| compound | symmetry | system | theory | remark | result | experimental value |
|---|---|---|---|---|---|---|
| Y2Se2S | Immm | - | r²SCAN | - | bulk modulus K 49 GPa | - |
| IrBa3 | P6_3/mcm | - | r²SCAN | - | computed band gap 0.00 eV | - |
| Sc3ZrB8 | P6/mmm | - | r²SCAN | - | cell volume per atom 10.1 Å³ per atom | - |
| Ba4Au3Ga | Pmm2 | - | r2SCAN+rVV10 | - | cell volume per atom 33.3 Å³ per atom | - |
| Zn2PN3 | Cmc2_1 | - | r²SCAN | - | density 5.39 g/cm³; E_compound − E_competing phases -202 meV atom⁻¹; energy of cohesion 3.98 eV atom⁻¹ | - |
| Ga2Pb2S5 | Pna2_1 | - | r²SCAN | - | lattice contribution to the thermal conductivity along a at room temperature (Boltzmann transport, r2SCAN functional) 0.74 W m-1 K-1; BTE-calculated b-direction phonon thermal conductivity κph at room temperature in r2SCAN 0.97 W m-1 K-1; phonon thermal conductivity along the c axis at room temperature from r2SCAN Boltzmann transport calculations 1.08 W m-1 K-1; phonon MFP at 50% of cumulative κL at room temperature from the Boltzmann transport equation with r2SCAN 28.4 nm; directionally averaged lattice thermal conductivity κl at room temperature for a monoisotopic composition (Peierls–Boltzmann equation, r2SCAN) 0.94 W m-1 K-1; four-phonon scattering fraction for heat-carrying modes at room temperature from the Boltzmann transport equation with r2SCAN 12.3 % | - |
| HgMgTe2 | R3m | - | HSE | - | computed min. direct gap 0.99 eV | - |
| W2BeB | Amm2 | - | r²SCAN | - | bulk modulus K 313 GPa | - |
| ZnMn2O4 | I41/amd | - | r2SCAN+U | - | frequency of the lowest-lying optic mode at the zone centre 128 cm-1 | - |
| Ti5HfN5 | C2/m | - | isotropic Eliashberg theory in r2SCAN | - | Tc (isotropic Migdal–Eliashberg) 2.8 K | - |
| Sc5Se6 | C2/m | - | r²SCAN | - | Drude plasma frequency calculated with r2SCAN 3.90 eV; electrical resistivity of a square nanowire 8 nm wide at room temperature (r2SCAN) 51.2 micro-ohm cm; r2SCAN electron-phonon resistivity at 77 K in the Ziman approximation 5.12 micro-ohm cm; electron transport lifetime τtr at room temperature (Drude model, r2SCAN) 8.8 fs; phonon-limited temperature coefficient of resistivity α (r2SCAN, 300 K) 0.367 % per K; ratio of the largest to the smallest principal resistivity 1.44 | - |
| Zr5HfN4 | C2/m | - | the Boltzmann equation for a metal (on r2SCAN's electron-phonon coupling, with PBEsol's spin-orbit correction) | - | electron mean free path λ at room temperature (r2SCAN, with any SOC correction) 3.4 nm; phonon contribution to the electrical resistivity at room temperature at the r2SCAN level, with any spin-orbit coupling (SOC) correction included 55.35 micro-ohm cm; line resistivity at 8 nm linewidth and 300 K (square cross-section, r2SCAN with any spin-orbit coupling correction) 44.0 micro-ohm cm; Drude relaxation time at room temperature (r2SCAN, with any spin-orbit correction) 7.7 fs; ratio of the largest to the smallest principal resistivity 3.20; electron-phonon resistivity at room temperature along the direction of highest conductivity 33.77 micro-ohm cm | - |
| InGeSe3 | R-3 | - | HSE | - | enthalpy of formation -0.49 eV atom⁻¹ | - |
| Ga3O7As | R3m | (13-41) face | r2SCAN+rVV10 | - | surface energy γ 1.61 J/m2 | - |
| CuCrHfSe4 | Imma | - | r²SCAN | without scattering by spins | lattice contribution to the thermal conductivity along a at room temperature (Boltzmann transport, r2SCAN functional) 4.71 W m-1 K-1; BTE-calculated b-direction phonon thermal conductivity κph at room temperature in r2SCAN 4.46 W m-1 K-1; phonon thermal conductivity along the c axis at room temperature from r2SCAN Boltzmann transport calculations 3.60 W m-1 K-1; directionally averaged lattice thermal conductivity κl at room temperature for a monoisotopic composition (Peierls–Boltzmann equation, r2SCAN) 4.28 W m-1 K-1; maximum directional lattice thermal conductivity at room temperature from the Boltzmann transport equation with r2SCAN 4.71 W m-1 K-1 | - |
| α-Cu2BaS2 | - | - | DD-r2SCANH with spin-orbit coupling | - | computed band gap 2.14 eV | band gap = 2.3 eV (α) |
| Al2MgTe4 | I-4 | - | r²SCAN | - | computed min. direct gap 2.67 eV | - |
| GaAlTe3 | Cc | - | HSE | - | cell volume per atom 32.3 Å³ per atom | - |
| FeTe6O13 | R-3 | - | r2SCAN+U | - | bulk modulus K 46 GPa | - |
| Bi2ZnTi4 | I4/mcm | - | r2SCAN+rVV10 | - | Ep,mid/Ep,max of the three principal plasma energies 0.59; flat-surface solar absorptance 48 %; luminous transmittance in daylight (200 nm film) 0.00 %; −ε1/ε2 at 555 nm 0.00; reflectance at 555 nm 47 %; difference in reflectivity between polarization directions at a wavelength of 555 nm 3 points | - |
| rock-salt scandium bismuthide | Fm-3m | - | the Boltzmann equation for a metal (r2SCAN, scaled by Ziman's formula, with PBEsol's spin-orbit correction) | - | electrical resistivity due to phonon scattering at 77 K in the Ziman approximation, using r2SCAN with any correction for spin-orbit interaction 3.86 micro-ohm cm | - |
| K2PdBi2 | Cmcm | - | r2SCAN+rVV10 | - | magnetic moment per atom 0.00 Bohr magnetons per atom | - |
| orthorhombic yttrium tungstate | Pbcn | - | r²SCAN | - | bulk modulus K 34 GPa | - |
| MoHfO4 | Cmmm | - | r2SCAN0 | - | computed min. direct gap 2.55 eV; density 7.87 g/cm³; E_compound − E_competing phases 47 meV atom⁻¹ | - |
| niobium arsenide | I4_1md | - | r²SCAN | - | density 7.92 g/cm³; E_compound − E_competing phases -107 meV atom⁻¹; energy of cohesion 5.44 eV atom⁻¹; N(EF) 0.06 per eV per atom | density = 7.93 g/cm³ (tetragonal) |
| GaSbSe3 | Pnma | - | a calculation of effective masses (r2SCAN on HSE06+D3's structure, without spin-orbit coupling) | - | avg. mh* 0.81 m₀; minimum eigenvalue of the hole effective-mass tensor 0.39 m₀; maximum eigenvalue of the hole effective-mass tensor 2.24 m₀; density of states effective mass of holes mdh 1.45 m₀; separation ΔE between the top valence band and the next lower band at the hole band edge 0.12 eV; minimum energy spacing between the highest and second-highest valence bands near the band edge 0.00 eV | - |
| RuHf8Te6 | Pmmn | - | r²SCAN | - | bulk modulus K 65 GPa | - |
| Bi2Sr2S5 | P-3m1 | - | HSE | - | computed band gap 1.79 eV | - |
| double perovskite tricalcium tungstate | - | - | HSE | - | computed band gap 4.70 eV | band gap = 3.6 eV (powder, diffuse reflectance) |
| SnIn2ZnP4 | I-4 | - | r2SCANh | - | magnetic moment per atom 0.00 Bohr magnetons per atom | - |
| Ba6CeO8 | Fm-3m | - | Boltzmann equation in the hybrid HSE06 | - | ratio of coherences' conductivity κC to total lattice thermal conductivity at room temperature (Boltzmann equation, HSE06) 23.45 %; max/min LTC anisotropy at room temperature (DFT-HSE06 + BTE) 1.00; lowest principal lattice thermal conductivity (LTC) at room temperature from an HSE06 phonon BTE calculation 1.60 W m-1 K-1; mean phonon Γ/ω (HSE06, 300 K) 7.4 %; average lattice thermal conductivity at room temperature (HSE06) 1.6 W m-1 K-1 | - |
| Y6Ca2BaO12 | P-6 | - | r²SCAN | - | lattice contribution to the thermal conductivity along a at room temperature (Boltzmann transport, r2SCAN functional) 2.29 W m-1 K-1; BTE-calculated b-direction phonon thermal conductivity κph at room temperature in r2SCAN 2.29 W m-1 K-1; phonon thermal conductivity along the c axis at room temperature from r2SCAN Boltzmann transport calculations 5.52 W m-1 K-1; phonon MFP at 50% of cumulative κL at room temperature from the Boltzmann transport equation with r2SCAN 13.1 nm; directionally averaged lattice thermal conductivity κl at room temperature for a monoisotopic composition (Peierls–Boltzmann equation, r2SCAN) 3.37 W m-1 K-1; four-phonon scattering fraction for heat-carrying modes at room temperature from the Boltzmann transport equation with r2SCAN 6.4 % | - |